Calculated properties

HSE06 predicts that RbSnF₃ [P2₁/m, No. 11] has a computed Eg of 4.5 eV.
r²SCANh predicts that M-YTaO4 [C2/c] has a computed Eg of 5.5 eV. In the lab, it shows an optical gap of 5.0 eV (single crystal, absorption edge from Tauc plots of polarized transmittance).
HSE06 predicts that Ba10N5BrCl4 [R-3m] has a computed Eg of 1.9 eV.
r²SCANh gives B1 CsF a computed Eg of 7.1 eV. Experimentally, CsF (Fm-3m) has a band gap of 9.9 eV.
HSE06 gives BiAsPoS₂ [P2₁/c, No. 14] a computed Eg of 1.5 eV.
HSE06 predicts that AgHgBr3 [Cc] has a computed Eg of 2.5 eV.
r2SCAN predicts that Sr₄CuFe₃O₁₂ [Im3̄m, No. 229] has a computed Eg of 0.0 eV.
HSE06 gives NaLi₃(SO₄)₂ [P1, No. 1] a computed Eg of 7.5 eV.